{"formula": "cubic K2LiAlF6", "sg": "Fm-3m", "measured": "volume = 12.06 Å³/atom (diffraction)", "xc": "r2SCAN0", "cell volume per atom [Å³/atom]": 12}
{"formula": "hexagonal La(OH)₃", "xc": "DFT (r2SCAN)", "cell volume per atom [Å³/atom]": 10}